ScGaO3 (space group Pnma); HSEsol; computed minimum vertical gap between the valence and conduction bands: 6.44 eV; mass per unit volume: 5.54 g/cm3; formation energy ΔEcp relative to the most competing phases: 57 meV per atom
Sc6Ge7Br14Cl18 (space group P1), Ga incorporated on the Ge sublattice; derived from HSE06, and from the study of a defect (r2SCAN+rVV10, against HSE06's band edges); energy separation between the dopant's acceptor level and the closer band edge: 1.51 eV
Zr12Sn2TcSiO32 (space group Fmm2); DFT-r2SCAN; mass per unit volume: 6.12 g/cm3; formation energy ΔEcp relative to the most competing phases: 66 meV per atom; crystal binding energy relative to isolated atoms: 6.95 eV/atom
3R-silver cobalt oxide; r2SCAN+U; magnetization M: 0.00 μB per atom
(SF6)(F2) (space group P-1), (11-1)-oriented surface; r2SCAN+rVV10; surface energy: 0.09 J m⁻²
Nb11VB23H (space group P1); DFT-r2SCAN; formation energy ΔEcp relative to the most competing phases: 25 meV per atom; density of states at the Fermi level: 0.28 per eV per atom
Pd12ZnSb3 (space group P4/mmm); DFT-r2SCAN; G-modulus: 53 GPa; tensile modulus: 142 GPa
ZrAgH (space group P4/nmm), (102) surface; DFT-r2SCAN; surface energy: 1.42 J m⁻²
Ca2TiO4 (space group P21/c); DFT-r2SCAN; E_f: -3.33 eV/atom
Ca2C3H3IBr3 (space group P-3); DFT-r2SCAN; mass per unit volume: 3.06 g/cm3; formation energy ΔEcp relative to the most competing phases: 29 meV per atom; crystal binding energy relative to isolated atoms: 4.42 eV/atom
O3-NaScO2; DFT-r2SCAN; EST (hole): 0.36 eV; self-trapped hole level depth: 1.36 eV
KTi4GeO2Te2 (space group P4/mmm), compare: mixture; DFT (LDA); computed Eg (LDA): 0.00 eV
Mg3HgTe4 (space group P-43m), (331)-oriented surface; r2SCAN+rVV10; surface energy: 0.50 J m⁻²
KZr2N3 (space group I4/mmm), (101)-oriented surface; DFT-r2SCAN (remark: may be polar); surface energy: 1.47 J m⁻²
Ta4W5 (space group I4/mmm); DFT-r2SCAN; magnetization M: 0.00 μB per atom
MnNb3O6 (space group P6322); DFT-r2SCAN; B0: 126 GPa
Zn8B12O25 (space group P-43m); DFT-PBEsol; E_f: -2.15 eV/atom
KLiSc2Te4 (space group R-3m); r2SCAN+rVV10; G-modulus: 23 GPa; tensile modulus: 58 GPa
Ti3PtAu2BN2 (space group P-3m1); DFT-r2SCAN; mass per unit volume: 11.67 g/cm3; formation energy ΔEcp relative to the most competing phases: 66 meV per atom; crystal binding energy relative to isolated atoms: 5.84 eV/atom; density of states at the Fermi level: 0.38 per eV per atom
Cu4O3(O2) (space group P-4m2); DFT-PBEsol; E_f: -0.47 eV/atom
NbO2 (space group I41/a); DFT-r2SCAN; B0: 229 GPa; vs experiment: NbO2 (tetragonal, I41/a): bulk modulus 234.55 GPa (298 K, isothermal, Hill average from single-crystal constants, ultrasonic pulse)
Gd2Si2O7 (space group P41212); DFT-r2SCAN; B0: 151 GPa
YHf2NbC2N2 (space group R-3m); DFT-r2SCAN; B0: 245 GPa
SiS2 (space group I41/acd); DFT-r2SCAN; mean atomic volume: 23.8 Å³ per atom; vs experiment: SiS2 (I-42d): volume 21.34 Å³/atom (diffraction)